We ran PBE+D3 on a two-dimensional structure of monoclinic indium monoselenide [C2/m] (layer number N = 1) and found that its calculated energy band gap is 1.8 eV. Measurements on InSe (gamma, layered, R3m) find an optical gap of 1.69 eV (few layers, 3 layers, 300 K, photoluminescence).
When ordered In0.5Ga0.5AlO3 [R3] is calculated with RPBE (remark: doubtful: it includes the strain energy of another functional's geometry), the formation energy from the elements is -2.1 eV/atom.
We ran GGA-PBEsol on Sc3In2GaN6 [C2/m] (remark: doubtful) and found that its directional harmonic mean hole mass ⟨1/mh*⟩⁻¹ is 0.409 m0.
We ran WC on the L12 AgPt3 (111) surface [Pm-3m] (thickness t = 9.1 Å) (remark: doubtful: it includes the strain energy of another functional's geometry) and found that its γ_surf is 1.5 J m-2.
We ran SevenNet-0 (machine-learned potential) on ordered NiGe0.5Si0.5 [P21] and found that its mean atomic volume is 12 Å³ per atom.
When FeCoPtNi9 [P3m1] is calculated with EAM (force field), the GH is 75.22 GPa, the VRH-averaged elastic modulus E is 199.0 GPa, the max. Γ phonon freq. (computed cell) is 315.6 1/cm, the enthalpy of mixing ΔH_mix from the P-3m1 end members Fe2PtNi9 and Co2PtNi9 is -1.635 meV/atom, the Hill-averaged Poisson ratio is 0.323 and the isotropic aggregate VP is 5.238 km/s.
When ordered Cs0.5KRb0.5NO8Br [C222] is calculated with vdW-DF, the mean atomic volume is 17 Å³ per atom.
When LiPd [P-6m2] is calculated with GGA-PBEsol, the formation energy from the elements is -0.4 eV/atom.
We ran PBE+D3 on neutral V_{Te} in cinnabar mercury telluride (24-atom supercell at +2.25% equibiaxial strain parallel to (0001), Te-rich growth conditions) (remark: doubtful: it includes the strain energy of another functional's geometry) and found that its ΔEf is 2.4 eV.
When neutral V_{O} in wurtzite magnesium oxide (36-atom supercell) is calculated with GGA-PBE, the average outward displacement of the defect's nearest neighbors is 0.006 Å and the maximum host-atom displacement is 0.039 Å.
We ran LDA on TiMoN [I-4m2] and found that its near-Fermi-level density of states (DOS, window half-width ≈ 0.2 eV) is 0.569 states/eV per atom.
When neutral V_{Zr} in ordered Zr0.5Ti0.5Si [Pmc21] (32-atom host supercell, chemical potentials taken from the elemental phases) is calculated with r²SCAN, the ΔEf is 3.8 eV.